Simulation summary

| crystal | space group | lab value | method | remark | mean atomic volume [Å³ per atom] |
|---|---|---|---|---|---|
| HfZrCoSi2 | I-4m2 | - | PBEsol | doubtful: it relaxed to a cell whose proportions differ from the given one's by over 8% | 16.2 |
| Ti2NbWCo2 | I4/mmm, no. 139 | - | r²SCAN | - | 14.3 |
| Fe2Pt | I4_1/amd, no. 141 | - | MEAM (force field) | - | 12.9 |
| Ta5Nb4Pt | P4/mmm | - | PBEsol | - | 17.3 |
| SrCuFeCoF8 | Cmm2 | - | PBEsol | - | 13.3 |
| Ge2BiTaO6 | P1, no. 1 | - | rev-vdW-DF2 | doubtful: the cells may differ in a second way, such as a distortion that only some of them made, so their differences needn't come from the stated change | 16.7 |
| Cu2GaBSe2S2 | Ama2 | - | PET-MAD-S 1.6 (machine-learned potential) | - | 17.9 |
| Mo2SSe3 | Pmc2_1, no. 26 | - | r2SCAN+D3(BJ) | - | 19.9 |
| Rb2PoCl6 | I4/m | - | r²SCAN | - | 31.4 |
| U3Ru2RhSn3 | P-6 | - | PBEsol | - | 20.0 |
| YbCu2 | I41/amd | YbCu2 (Imma): volume = 18.22 Å³/atom (diffraction) | r²SCAN | - | 15.9 |
| Ba3MoO6 | C2/m, no. 12 | - | PBEsol | - | 16.5 |
| Hf3ZrC2N2 | R3m, no. 160 | - | PBEsol | - | 12.0 |
| Fe3Ni4 | Immm, no. 71 | - | r²SCAN | - | 11.1 |
| Al4GaN3As2 | P1 | - | r²SCAN | - | 14.5 |
| Ba2ThCu2Se5 | C2/m, no. 12 | - | PBEsol | - | 25.5 |
| KZnP | P6_3/mmc, no. 194 | volume = 24.48 Å³/atom (diffraction) | PBEsol | - | 23.6 |
| potassium oxide | P4_2/mnm, no. 136 | K2O (Fm-3m): volume = 22.22 Å³/atom (diffraction) | HSE06 | - | 26.0 |
| K2PdH3Br | Amm2, no. 38 | - | r²SCAN | - | 19.1 |
| BaAuFeF6 | C2, no. 5 | - | r²SCAN | doubtful: two programs disagree under PBEsol | 17.2 |
| La4PtSeTeS | Imma | - | PET-MAD-S 1.6 (machine-learned potential) | - | 29.2 |
| Cu2ZnIn2Se4S | Cm, no. 8 | - | r²SCAN | - | 23.5 |
| Pt8Bi | C2/m, no. 12 | - | PBEsol | - | 16.0 |
| Sc6PtSeS | P-6, no. 174 | - | HSE06 | - | 19.7 |
| Ag3In2GaSe6 | C2/m, no. 12 | - | SG4 | - | 20.9 |
| PtPdNi2 | R3m, no. 160 | - | r²SCAN | - | 13.2 |
| VMoSi | P-62m, no. 189 | - | PBEsol | - | 13.5 |
| Ag2InGaSeTe3 | P1, no. 1 | - | PBEsol | - | 29.9 |
| UTi2O6 | C2/m, no. 12 | volume = 12.45 Å³/atom (diffraction) | PBEsol | - | 12.1 |
| Sc5Al3 | P4/mmm, no. 123 | - | r²SCAN | - | 20.7 |
| MgZn3Se3Te | P3m1 | - | PBEsol | - | 24.7 |
| HfTi2Se6 | P-31m, no. 162 | - | r2SCAN+D3(BJ) | - | 23.0 |